trigonal ordered AlSe0.75S0.25 in P3m1, trigonal | PET-OMat-S+D3(BJ) (machine-learned potential) | atomic volume 24 Å³ per atom
orthorhombic Hf1 Mn1 V1 in Imma, orthorhombic | GGA-PBEsol | formation energy from the elements -0.3 eV/atom
tetragonal Ba2 O6 Sn1 Ti1 in P4/mmm, tetragonal, (100) biaxial strain, ε = -1.6% | GGA-PBEsol (remark: doubtful) | hole effective mass mh* harmonically averaged over directions 1.061 m_0
rhombohedral Cl3 Na2 in R-3c, rhombohedral | GGA-PBEsol (remark: doubtful: it includes the strain energy of another functional's geometry) | formation energy from the elements -1.2 eV/atom
YGa2AlN4 in Pm, -2.4% biaxial strain in the (001) plane | DFT-LDA | lattice constant a 5.087 Å | cell length b 3.199 Å | c 5.889 Å | density 5.395 g/cc | avg. NN distance rNN 1.916 Å | shortest Y–X distance (X in the first shell) 2.108 Å
Zr3HfO8 in Amm2 | GGA-PBEsol | density 7.285 g/cc | avg. NN distance rNN 2.071 Å | lattice constant a 3.579 Å | cell length b 7.155 Å | c 10.33 Å | average nearest-neighbor distance at the 4-coordinate Hf site 2.062 Å
Ga2Te3, sheet, on the lattice of In2Te3 | GGA-PBEsol | avg. NN distance rNN 2.811 Å | distance between the outermost atomic planes 6.338 Å | average nearest-neighbor distance at the 6-coordinate Ga site 2.898 Å
LiBiO3 in R-3 | optB88-vdW | formation energy from the elements -1.3 eV/atom
Ti5NbC3N3 in P3m1 | GFN1-xTB (tight binding) | atomic volume 9 Å³ per atom
orthorhombic Nb3 O8 W1 in Cmmm, orthorhombic | PET-OMat-S (machine-learned potential) | atomic volume 12 Å³ per atom
monoclinic ordered In0.625Ga0.375Se0.625S0.375 in Pm, monoclinic, (001) biaxial strain, ε = +3% | DFT-LDA (remark: doubtful: the gap is so narrow that the bands may be crossed or inverted) | calculated Eg 0.0 eV
monoclinic ordered Cd0.75Zn0.25S in Pm, monoclinic | GLLB-SC | hole effective mass mh* harmonically averaged over directions 0.484 m_0
monoclinic caesium hydrogen sulfate (CsHSO4) in P2_1/c, monoclinic | GGA-PBEsol | lattice constant a 8.176 Å | cell length b 5.786 Å | c 11.02 Å | density 3.373 g/cc | avg. NN distance rNN 1.570 Å | cell angle beta (conventional cell) 119.7 deg; vs measured: a = 8.214, b = 5.809, c = 10.984 Å (296 K, X-ray diffraction, on the paper's own axes), density 3.352 g/cm³ (289 K)
cubic ordered SrHf0.5Zr0.5O3 in Fm-3m, cubic | SevenNet-l3i5 (machine-learned potential) | formation energy from the elements -3.3 eV/atom
monoclinic C1 Si1 Sn1 in Cm, monoclinic | PET-OMat-S (machine-learned potential) | formation energy from the elements 0.5 eV/atom
In6AsSb5 in Cm, on the lattice of Ga6AsSb5 | GGA-PBEsol | DOS near EF (about ±0.4 eV) 0.495 states/eV per atom
NbWS4 in Cm | optB86b-vdW | calculated Eg 0.0 eV
titanium(II) bromide (TiBr2), atomically thin sheet, uniaxial strain εxx = +2.4%, x ∥ shortest lattice vector | GGA-PBEsol | conduction band minimum below the vacuum level 4.1 eV
Bi1 Sb1 Sn1 Te4, atomically thin sheet | HSEsol | calculated min. direct gap 1.040 eV
MgZnO2 in P-4m2, +1.5% biaxial strain in the (001) plane, other dimensions held | PET-OMat-S (machine-learned potential) | E_strained − E_unstrained 4.375 meV per atom | average in-plane stress (tensile positive) 3.683 GPa
rhombohedral Mo6 Ni1 Se8 in R-3, rhombohedral | GGA-PBEsol | DOS near EF (about ±0.4 eV) 0.711 states/eV per atom | near-EF spin polarization -5.40 % | maximum spin magnetic moment on a single atom 0.140 μB
monoclinic Ni1 Si4 Ti1 Zr2 in Pm, monoclinic, (010) biaxial strain, ε = -1% | GGA-PBE | DOS near EF (about ±0.2 eV) 0.526 states/eV per atom
orthorhombic Cs1 Nb1 O6 W1 in Imma, orthorhombic, (100) biaxial strain, ε = +1.5% | GGA-PBEsol | me* 0.81 m_0
WS2, sheet | r²SCAN | VBM depth below vacuum 5.9 eV